AgBiS (P1) | r2SCAN | volume: 26.5 Å3/atom
Mg$_{3}$BN$_{3}$ (P4/mmm), (001) biaxial strain, ε = +2% | r2SCAN | volume: 11.0 Å3/atom; vs lab value: unstrained Mg3BN3 (P63/mmc): volume = 12.46 Å³/atom (diffraction)
FePd3Ni4 (I4/mmm) | PBEsol | volume: 12.2 Å3/atom
ZrMoS2Te2 (P-6m2) | LDA | volume: 22.3 Å3/atom
UIrSb (F-43m) | r2SCAN | volume: 23.8 Å3/atom
AuCuNiSn (Ama2) | r2SCAN | volume: 15.1 Å3/atom
NiAl$_{2}$ (C2/m), (100) biaxial strain, ε = -1.5% | PET-MAD-S 1.6 (machine-learned potential) | volume: 13.0 Å3/atom
orthorhombic SiS$_{2}$ (Ibam), (010) biaxial strain, ε = -3% | SevenNet-0+D3(BJ) (machine-learned potential) | volume: 22.9 Å3/atom; vs lab value: unstrained SiS2 (Ibam): volume = 24.96 Å³/atom (diffraction)
V2WO8 (P1), Cm order with 50% unlike pairs | PET-OMat-S (machine-learned potential) | volume: 13.4 Å3/atom
Sn$_{3}$Ge (I$\bar{4}$2d) | PBEsol | volume: 24.8 Å3/atom
Sc$_{4}$Pt$_{2}$CoNi (R$\bar{3}$m), P = 8 GPa | PBEsol | volume: 15.3 Å3/atom
Ga$_{2}$Al$_{4}$P$_{3}$Sb$_{3}$ (Pmm2) | AM05 | volume: 24.8 Å3/atom
FeNi$_{9}$Cu$_{2}$ (P4/mmm) | PET-OMat-S (machine-learned potential) | volume: 11.0 Å3/atom
SmAg2Ge2 (I4/mmm, #139) | PBEsol | volume: 19.8 Å3/atom
rock-salt ScP (Fm$\bar{3}$m) | MACE-MPA-0 (machine-learned potential) | volume: 18.7 Å3/atom; vs lab value: volume = 18.74 Å³/atom (diffraction)
MgCd$_{3}$S$_{4}$ (P$\bar{4}$m2) | MACE-MPA-0 (machine-learned potential) | volume: 25.5 Å3/atom
Pd$_{5}$Sn (C2/m) | r2SCAN | volume: 15.7 Å3/atom
Au$_{7}$Pt$_{2}$ (P$\bar{3}$1m) | PBEsol | volume: 16.5 Å3/atom
Ga4NP2As (P3m1), P3m1 order with 30% unlike pairs | PBEsol | volume: 18.4 Å3/atom
MgZn$_{5}$Se$_{2}$Te$_{4}$ (P3m1) | PBEsol | volume: 26.8 Å3/atom
Y$_{3}$ScO$_{6}$ (R3) | PBEsol | volume: 13.5 Å3/atom
In$_{2}$MnSn$_{2}$S$_{6}$ (C2/m) | PBEsol | volume: 22.0 Å3/atom
IrRhZnAl (P4$_{2}$/mmc) | r2SCAN | volume: 13.3 Å3/atom
Sr$_{2}$MnZnO$_{2}$SeS (P3m1) | HSE06 | volume: 20.6 Å3/atom